Computed values

[r2SCAN] RhLaGe (space group P4/nmm, tetragonal), ISPIN = 1: theoretical VBM–CBM gap = 0.00 eV
[r2SCANh] Zn8Ge6IrNbO24 (space group P-1): theoretical VBM–CBM gap = 1.86 eV
[HSE06] YAP (yttrium orthoaluminate): theoretical VBM–CBM gap = 7.44 eV
[PBEsol] orthorhombic NbCaO₃: theoretical VBM–CBM gap = 0.00 eV
[HSE06] Rh2Ge3Te3 (space group R-3): theoretical VBM–CBM gap = 0.72 eV
[r2SCAN+rVV10] CuSm₂RbS₄ (space group Cmcm, orthorhombic) (remark: 4f levels left out): theoretical VBM–CBM gap = 1.06 eV
[HSE06] AcInO3 (space group Pnma): theoretical VBM–CBM gap = 3.92 eV
[optB86b-vdW] Ge₂S₃ (space group R3̄, rhombohedral): theoretical VBM–CBM gap = 1.55 eV
[r2SCAN] KV₃O₈ (potassium trivanadate) (space group P2₁/m, monoclinic): theoretical VBM–CBM gap = 2.31 eV; vs lab value: band gap = 1.91 eV (powder, diffuse reflectance)
[HSE06] Pd₁₂Cu₄Se₃S₄ (space group I4̄3m, cubic): theoretical VBM–CBM gap = 0.00 eV
[r2SCAN+rVV10] Mg3ZnTe4 (space group P-43m): theoretical VBM–CBM gap = 2.41 eV
[HSE06] KBa₆Sr₈GdO₃₂ (space group P1, triclinic): theoretical VBM–CBM gap = 4.80 eV
[G0W0 with spin-orbit coupling] Ca₄SrO₅ (space group I4/m, tetragonal): theoretical VBM–CBM gap = 6.25 eV
[HSE06] AlBaSiO₄F (space group P2₁/c, monoclinic): theoretical VBM–CBM gap = 6.42 eV
[HSE06] rocksalt barium sulphide (space group Fm3̄m, cubic): theoretical VBM–CBM gap = 3.12 eV; vs lab value: band gap = 3.81 eV (NaCl type, single crystal, 2 K, indirect, X conduction band to Gamma valence band)
[HSE06] Al₄AsP₃ (space group P6₃mc, hexagonal): theoretical VBM–CBM gap = 2.45 eV
[HSE06] Ge₃Mo₂O₁₂ (space group P2₁/c, monoclinic): theoretical VBM–CBM gap = 2.41 eV
[HSE06] HfNa₈Ge₄Se₁₂ (space group P2, monoclinic): theoretical VBM–CBM gap = 2.37 eV
[r2SCAN] KBiO2 (space group C2/c): theoretical VBM–CBM gap = 2.15 eV
[r2SCAN] Sc₄Si₃ (space group I4̄3d, cubic): theoretical VBM–CBM gap = 0.00 eV
[HSE06] MgSe (magnesium selenide) (space group Pa3̄, cubic): theoretical VBM–CBM gap = 2.68 eV; vs lab value: MgSe (zinc blende, F-43m): band gap = 4.05 eV (300 K)
[G0W0 with spin-orbit coupling] Ga₂ZnGeAs₄ (space group I4̄2m, tetragonal): theoretical VBM–CBM gap = 1.23 eV
[r2SCAN] V₁₅IrIn₁₅AsO₆₄ (space group P1, triclinic): theoretical VBM–CBM gap = 0.99 eV
[r2SCAN] Fe₁₂NaAs₆ (space group P3̄1m, trigonal): theoretical VBM–CBM gap = 0.00 eV
[HSE06] Pt₃MnSe₇ (space group P3̄, trigonal): theoretical VBM–CBM gap = 0.62 eV
[HSE06] Sc₅O₃N₃ (space group Cmcm, orthorhombic): theoretical VBM–CBM gap = 1.88 eV
[an optimally tuned hybrid with spin-orbit coupling] TaO₅As (space group P2₁/c, monoclinic): theoretical VBM–CBM gap = 6.12 eV
[HSE06] NbCuLa₂O₆ (space group P2₁/c, monoclinic): theoretical VBM–CBM gap = 2.74 eV
[r2SCAN] ZrPdO₄ (space group Cmmm, orthorhombic): theoretical VBM–CBM gap = 0.50 eV
[HSE06] GaS (gallium(II) sulfide) (space group R3̄m, rhombohedral): theoretical VBM–CBM gap = 2.41 eV; vs lab value: GaS (3-layer polytype, R-3m): band gap = 2.55 eV (film, room-temperature photoluminescence)
[HSE06] Bi₃₁CmO₁₆Se₃₂ (space group P4mm, tetragonal): theoretical VBM–CBM gap = 1.22 eV
[r2SCAN+rVV10] InTlCl₂ (space group Amm2, orthorhombic): theoretical VBM–CBM gap = 1.72 eV